Mg2Ge2Se3Te3 [Cm] (biaxially strained by +2% in the (001) plane) was studied in rev-vdW-DF2, where its mean atomic volume equals 27 Å³ per atom.

LaO2 [P42/mnm] was studied in rSCAN (remark: doubtful: a missing or small moment may come from starting with too little spin, or none), where its DOS near E_F (about ±0.2 eV) equals 0.295 states/eV per atom.

Within MACE-MPA-0 (machine-learned potential), Al3Mo13 [Amm2] is found to have a G_VRH of 92.29 GPa, a Hill-averaged Young's modulus of 247.3 GPa, a VRH Poisson's ratio of 0.340, a v_L (polycrystal) of 6.554 km/s, a polycrystalline shear wave velocity of 3.228 km/s and a θ_D from the mean sound velocity of 432.2 K.

Ag7Cd [Fmmm] was studied in HSE06, where its calculated E_g equals 0.0 eV.

CdHg3MgS5 [R3m] (at 1.5 GPa) was studied in mTASK, where its calculated E_g equals 1.2 eV.

YPdAu4 [F-43m] was studied in SevenNet-0 (machine-learned potential), where its ΔH_f equals -0.5 eV/atom.

Sr2LuSbO6 [C2/m] was studied in LDA, where its calculated E_g equals 3.5 eV.

Within PBEsol, AlAsO4 [C222_1] (biaxially strained by -3% in the (001) plane) is found to have a mean atomic volume of 15 Å³ per atom. Experiment gives unstrained AlAsO4 (P3121) a volume of 13.68 Å³/atom (diffraction).

Sn2Ge2SeTe3 [Cm] (+1.5% shear deformation between [010] and [001]) was studied in PBEsol, where its calculated smallest valence-to-conduction band gap at the same k-point equals 0.267 eV.

Cr5Si [P-3m1] was studied in MACE-MPA-0 (machine-learned potential), where its ΔH_f equals -0.1 eV/atom.

Within HSE06, Ni5Cu [P-6m2] (biaxially strained by -1.5% in the (0001) plane) is found to have a DOS near E_F (about ±0.2 eV) of 0.312 states/eV per atom, a degree of spin polarisation around E_F of -32.28 % and a largest atomic spin magnetic moment of 1.066 μ_B.

Ag2InCl5 [Cmcm] was studied in r²SCAN, where its calculated smallest valence-to-conduction band gap at the same k-point equals 2.151 eV.

Sn2As2Se5 [P-3m1] was studied in HSE06+D3, where its a equals 3.929 Å, its cell parameter along the c axis equals 16.42 Å, its calculated density equals 5.917 g/cm^3, its average nearest-neighbor distance equals 2.773 Å, its minimum first-shell distance around Sn equals 2.911 Å and its d_max from Sn to its first coordination shell equals 2.945 Å.

Within LDA, Cu2HgSiS2TeSe [P1] (remark: doubtful: it includes the strain energy of another functional's geometry) is found to have a ΔH_f of -0.3 eV/atom.

ZrNi2In5 [I4/mmm] (+1.5% biaxial strain in the (001) plane, other dimensions held) was studied in vdW-DF2, where its DOS near E_F (about ±0.2 eV) equals 0.479 states/eV per atom, its total energy per atom referenced to zero strain equals 3.721 meV atom⁻¹ and its direction-averaged in-plane stress σ_ip (positive for tension) equals 1.817 GPa.

Within PET-OMat-S (machine-learned potential), BaCa2Al2Ga2 [R-3m] is found to have a mean atomic volume of 28 Å³ per atom.

TaRh [Pmma] was studied in r²SCAN, where its ΔH_f equals -0.5 eV/atom.

MgCd2Se3 [P3m1] (keeping the MgCd2S3 lattice) was studied in PBEsol (remark: without LO-TO splitting), where its highest phonon wavenumber at q = 0 (without LO–TO splitting) equals 343 1/cm.

La2CoPtGa4Al8 [I4/mmm] was studied in vdW-DF3-opt1, where its DOS near E_F (about ±0.4 eV) equals 0.281 states/eV per atom.

MgRuGa [Amm2] was studied in r²SCAN, where its mean atomic volume equals 15 Å³ per atom.

Within SCAN, YBO2Se [Cmc2_1] (ε_[010] = +2.4%, uniaxial) is found to have a calculated smallest valence-to-conduction band gap at the same k-point of 3.254 eV.

Ta4ReTe10 [Cm] was studied in optPBE-vdW, where its DOS near E_F (about ±0.4 eV) equals 0.526 states/eV per atom.

Within HSE12s, SmRhP [I4_1md] (keeping the LaRhP lattice) is found to have a DOS near E_F (about ±0.2 eV) of 0.436 states/eV per atom, a degree of spin polarisation around E_F of 7.61 % and a largest atomic spin magnetic moment of 5.080 μ_B.

CoNi2Ga [P4/mmm] was studied in AM05, where its calculated E_g equals 0.0 eV.

Ba3V2O8 [C2/m] was studied in r²SCAN (remark: doubtful: two programs disagree under PBEsol), where its effective mass of electrons equals 2.17 m₀.

Within SevenNet-l3i5 (machine-learned potential), SrLa2RuO6 [R-3] is found to have an elastic modulus C44 of 20.44 GPa, a VRH Poisson's ratio of 0.325, a v_L (polycrystal) of 4.507 km/s, a polycrystalline shear wave velocity of 2.295 km/s and a θ_D from the mean sound velocity of 307.8 K.

Within PBEsol, SrNi3O4 [P4/mmm] (remark: doubtful) is found to have a mean atomic volume of 13 Å³ per atom.

Within r²SCAN, Sr2Ni3Sb4 [P-4m2] is found to have a DOS near E_F (about ±0.2 eV) of 0.472 states/eV per atom.

C6H12AgN2O8 [P-1] was studied in r2SCAN+D3(BJ)-ATM, where its calculated E_g equals 0.0 eV.

Ca3MgC6 [Pm] was studied in HISS, where its calculated E_g equals 2.1 eV.

Within PBEsol, AgAlSiSe4 [I-4] is found to have a low-frequency dielectric constant of 10.

Cr2Fe5Ni [I4/mmm] was studied in r²SCAN (remark: doubtful), where its DOS near E_F (about ±0.2 eV) equals 0.548 states/eV per atom, its degree of spin polarisation around E_F equals -86.30 % and its largest atomic spin magnetic moment equals 3.119 μ_B.